First-principles data

When a neutral Cu-on-As antisite in As1 Cu1 O4 [C2/c] (calculated in a cell of 36 atoms) is calculated with HSE, the mean outward shift of the defect site's first shell of neighbours is 0.139 Å and the largest shift of a host atom is 0.182 Å.
When a (11-20) slab of ordered InP0.75Sb0.25 [R3m] (film 4.3 angstroms in thickness) is calculated with GGA-PBEsol, the ionization potential is 5.24 eV.
When a neutral As-on-In antisite in ordered In0.25Ga0.75P0.75As0.25 [R3m] (calculated in a cell of 32 atoms) is calculated with HSE, the computed widest gap near the Fermi level is 0.734 eV and the computed gap between filled and empty levels is 0.734 eV.
We ran r²SCAN on a neutral Sb monovacancy (4-fold site) in Ca2 Pd4 Sb3 Zn1 [P-4m2] (calculated in a cell of 30 atoms) and found that its mean outward shift of the defect site's first shell of neighbours is -0.744 Å and its largest shift of a host atom is 0.747 Å.
When a Zn substitutional on Cu in Ag1 Cu1 Mg1 [P4/nmm] (1-in-8 replacement) is calculated with GGA-PBEsol (remark: doubtful: the k-mesh, or the interpolation on it, may be too coarse), the lattice constant a is 3.075 Å and the lattice constant c is 9.920 Å.
When Ba4IrCuZn2 [P-6m2] is calculated with GGA-PBEsol (remark: without LO-TO splitting), the top optical phonon is 186 cm⁻¹.
When Cr1 V4 W3 [P4/mmm] is calculated with DFT-LDA, the density of states within about 0.4 eV of the Fermi level is 0.916 states/eV per atom.
When a (11-20) slab of Al1 C2 Hf4 Se1 [P-6m2] (film 5.0 angstroms in thickness) is calculated with r²SCAN, the density of states within about 0.2 eV of the Fermi level is 0.581 states/eV per atom.
When a Zr substitutional on W (site 1 of 3) in ordered Ta0.5Nb0.5W2Mo [P-4m2] (25% Zr substitution) is calculated with GGA-PBEsol, the density of states within about 0.4 eV of the Fermi level is 0.719 states/eV per atom.
We ran GGA-PBEsol on a neutral Zn monovacancy in ordered Mg0.25Cd0.25Zn0.5O [Pmm2] (calculated in a cell of 32 atoms) (remark: doubtful: the moment doesn't fit the electron count, so bands are partly filled on this k-mesh) and found that its net spin moment of the cell is 1.723 μB and its largest spin moment on one atom is 0.213 μB.
When a (101) slab of Ce1 Cu1 O1 Te1 [P4/nmm] (film 11.1 angstroms in thickness) is calculated with GGA-PBEsol, the surface energy is 0.64 J/m².
We ran HSE on a Pb substitutional on Cu in Cu1 La1 O3 [R-3c] (1-in-8 replacement) (remark: doubtful: the cells may differ in a second way, such as a distortion that only some of them made, so their differences needn't come from the stated change) and found that its substitution energy is -2.36 eV.
We ran GGA-PBEsol on a 2D sheet of F4 O4 U1 W1 and found that its ionization potential is 7.93 eV.
We ran GGA-PBEsol on HfNiGe2 [P4/nmm] and found that its energy of formation is -0.59 eV per atom.
We ran HSEsol+SOC on ordered BiSbS1.5Te1.5 [Pm] and found that its computed band gap is 0.00 eV.
When a Ta substitutional on Ti (site 2 of 2) in ordered Zr0.4Ti0.6C [Immm] (1-in-15 replacement) is calculated with r²SCAN, the density of states within about 0.4 eV of the Fermi level is 0.151 states/eV per atom.
We ran vdW-DF3-opt1 on the (110) surface of Sc2W2C3 [C2/m] (9.1 Å film) (remark: doubtful: it includes the strain energy of another functional's geometry) and found that its surface energy is 2.74 J/m².
When B2 SmTl is calculated with SevenNet-l3i5 (machine-learned potential), the volume is 28.9 Å³ per atom. As measured, it has a volume of 28.09 Å³/atom (diffraction).
When a (101) slab of Cr4 Ni1 V5 [P4/mmm] (film 11.3 angstroms in thickness) is calculated with HSE, the density of states within about 0.2 eV of the Fermi level is 0.632 states/eV per atom.
We ran PET-OMat-S (machine-learned potential) on Ga2AsBi [I-42d] and found that its elastic constant C44 is 36.12 GPa and its Poisson's ratio (Hill average) is 0.238.
We ran rVV10 on a Ga substitutional on Ge in Ge1 Pd1 Se3 [C2/m] (1-in-6 replacement) and found that its substitution energy is -0.24 eV.
When a N substitutional on O (site 1 of 3) in double perovskite Ca2AlTaO6 (1-in-24 replacement) is calculated with r2SCAN+D3(BJ), the net spin moment of the cell is 1 μB and the largest spin moment on one atom is 0.631 μB.
When a Sr substitutional on Ca in Ca2 Cu4 Ge4 Y1 [C2/m] (1-in-6 replacement) is calculated with HSE, the substitution energy is 0.51 eV.
We ran r²SCAN on a (100) slab of As1 Ba1 F1 Hg1 [P4/nmm] (film 6.7 angstroms in thickness) and found that its mean distance to the nearest neighbour is 2.620 Å, its distance between the film's outermost nuclei is 5.179 Å and its shortest distance between two atoms is 2.557 Å.